Q: What does PBE give for cubic SnC<sub>7</sub> [P-43m]?
A: The elastic stiffness c44 is 204.4 GPa, the ν<sub>H</sub> is 0.206, the estimated Vickers hardness (empirical correlation) is 29.19 GPa, the polycrystalline longitudinal sound velocity is 10.06 km s⁻¹, the aggregate shear-wave velocity V<sub>S</sub> is 6.118 km s⁻¹ and the Debye temperature from elastic constants is 999.9 K.

Q: What does MACE-MPA-0 (machine-learned potential) give for PbLi2Sn [Fm-3m] (+1.5% shear strain between [110] and [001])?
A: The lowest q = 0 optical phonon frequency ν<sub>opt</sub> (minus sign if imaginary) is 51.14 cm⁻¹.

Task: estimate the PBE0 result for trigonal CdHgZnS<sub>3</sub> [P3m1] (-3.6% biaxial strain in (0001), no Poisson relaxation).
Answer: calculated lowest direct bandgap 2.121 eV

Task: estimate the PBE result for trigonal Ta<sub>2</sub>V<sub>2</sub>CN<sub>3</sub> [P3m1].
Answer: electronic density of states near the Fermi level (within about 0.2 eV) 0.401 states/eV per atom

Task: estimate the PBE+U result for brookite (TiO<sub>2</sub>).
Answer: hole effective mass (harmonic mean over directions) 1.538 mₑ
In the lab, TiO2 (anatase, I41/amd) shows a hole mass of 0.8 m_e (298 K).

Task: estimate the LDA result for orthorhombic ordered Zr<sub>0.25</sub>Hf<sub>0.75</sub>O<sub>2</sub> [Cmmm] (same cell size and shape as ZrTi<sub>3</sub>O<sub>8</sub>).
Answer: average nearest-neighbor distance 1.965 Å and ⟨d⟩ from the Hf site to its 6 NNs 1.974 Å

Task: estimate the PET-OMAD-S (machine-learned potential) result for monoclinic NbWAsP<sub>3</sub> [Cm] (remark: without LO-TO splitting).
Answer: highest-frequency Γ mode without LO–TO splitting 415 cm⁻¹

Task: estimate the PBE result for orthorhombic ordered K<sub>0.5</sub>Li<sub>0.5</sub>TaO<sub>3</sub> [Amm2] (remark: doubtful).
Answer: hole effective mass (harmonic mean over directions) 1.742 mₑ

Q: What does PBEsol give for rhombohedral InGaScAlS<sub>6</sub> [R3]?
A: The calculated VBM–CBM gap is 1.2 eV.

Q: What does PBEsol give for tetragonal WTeO<sub>6</sub> [P4/mbm]?
A: The V/N is 13 Å^3/atom.

Task: estimate the LDA result for monoclinic KH<sub>2</sub>PO<sub>3</sub>Te [Cm] (remark: doubtful: it includes the strain energy of another functional's geometry).
Answer: heat of formation -1.6 eV/atom

Task: estimate the PBE+rVV10L result for hexagonal close-packed Ge.
Answer: electronic density of states near the Fermi level (within about 0.2 eV) 0.442 states/eV per atom

Q: What does PBEsol give for hcp Co?
A: The bulk modulus is 245 GPa.
When it is measured, the bulk modulus is 191 GPa.

Q: What does rVV10 give for monoclinic ordered PtS<sub>0.5</sub>Se<sub>1.5</sub> [Pm] (Pm configuration, 33% heteroatomic pairs)?
A: The calculated VBM–CBM gap is 0.0 eV.

Task: estimate the PBEsol result for Mg2MoN2Cl [P-6m2].
Answer: cell length a 3.061 Å, c-axis length 9.637 Å, density ρ 4.418 g/cc and average nearest-neighbor distance 2.168 Å

Q: What does r2SCAN+D3(BJ) give for monoclinic SnCdO<sub>2</sub> [Cm] (remark: doubtful: it includes the strain energy of another functional's geometry)?
A: The heat of formation is -1.4 eV/atom.

Task: estimate the MACE-MPA-0 (machine-learned potential) result for rhombohedral ordered Sn<sub>0.2</sub>Ge<sub>0.8</sub> [R3m] (ε<sub>biax</sub> = -1.2% in the (010) plane).
Answer: V/N 25 Å^3/atom

Task: estimate the PBE result for B1 RbF (ε<sub>biax</sub> = -3% in the (110) plane).
Answer: lowest q = 0 optical phonon frequency ν<sub>opt</sub> (minus sign if imaginary) 129.1 cm⁻¹

Q: What does LDA give for CrFeAs [P-62m] (remark: not the ground state)?
A: The net magnetic moment μ is 0.7 μ_B/atom.

Q: What does optB88-vdW give for a nanosheet of PbCl<sub>2</sub>?
A: The ionisation energy is 7.7 eV.

Q: What does PBEsol give for tetragonal YInN<sub>2</sub> [P4/mmm]?
A: The density ρ is 7.093 g/cc, the average nearest-neighbor distance is 2.385 Å, the cell length a is 3.372 Å, the c-axis length is 4.771 Å and the ⟨d⟩ from the In site to its 6 NNs is 2.385 Å.

Task: estimate the PBEsol+U result for CdZnW2O8 [P2] (+1.6% biaxial strain in the (100) plane, other dimensions held) (remark: doubtful).
Answer: hole effective mass (harmonic mean over directions) 2.190 mₑ

Task: estimate the RPBE result for 3C-SiC [F-43m] (uniaxially strained by -1.2% along [001]).
Answer: E<sub>strained</sub> − E<sub>unstrained</sub> 1.540 meV per atom and uniaxial normal stress (compression negative) -3.726 GPa

Task: estimate the SevenNet-0 (machine-learned potential) result for cubic NbWMo<sub>2</sub> [Fm-3m].
Answer: lowest q = 0 optical phonon frequency ν<sub>opt</sub> (minus sign if imaginary) 57.80 cm⁻¹

Task: estimate the PBE result for tetragonal AlB<sub>3</sub>N<sub>4</sub> [P-4m2] (ε<sub>biax</sub> = -1.5% in the (110) plane).
Answer: V/N 7 Å^3/atom

Task: estimate the PBEsol result for ScVSn2 [Pmn21] (spins ferromagnetic).
Answer: electronic density of states near the Fermi level (within about 0.2 eV) 0.702 states/eV per atom, spin polarization ratio near the Fermi energy 13.46 % and maximum spin magnetic moment on a single atom 1.344 μB

Task: estimate the LDA result for tetragonal Sr<sub>2</sub>TiSnO<sub>6</sub> [P4/mmm] ([001], [100] shear strain component = +3.38%).
Answer: calculated lowest direct bandgap 2.966 eV

Task: estimate the PET-MAD-S 1.6 (machine-learned potential) result for rhombohedral HfSSe [R3m] (uniaxially strained by +1% along [1-100]).
Answer: V/N 25 Å^3/atom

Task: estimate the LDA result for TiSiO4 [Cmmm].
Answer: bulk modulus 276 GPa

Task: estimate the PBE result for orthorhombic HfTa<sub>3</sub>Si<sub>4</sub> [Pmm2] (at 7.5 gigapascals).
Answer: longest Hf–neighbour distance in the first coordination sphere 2.930 Å and relative volume variation -4.272 %

Task: estimate the PET-OMat-S (machine-learned potential) result for orthorhombic InBAsSb [Pmm2].
Answer: V/N 23 Å^3/atom

Q: What does WC give for cubic PtSb [Fm-3m] (remark: doubtful: it includes the strain energy of another functional's geometry)?
A: The heat of formation is -0.3 eV/atom.
Measurements on PtSb (P63/mmc) find a formation enthalpy of -0.545 eV/atom (298.15 K, direct synthesis calorimetry).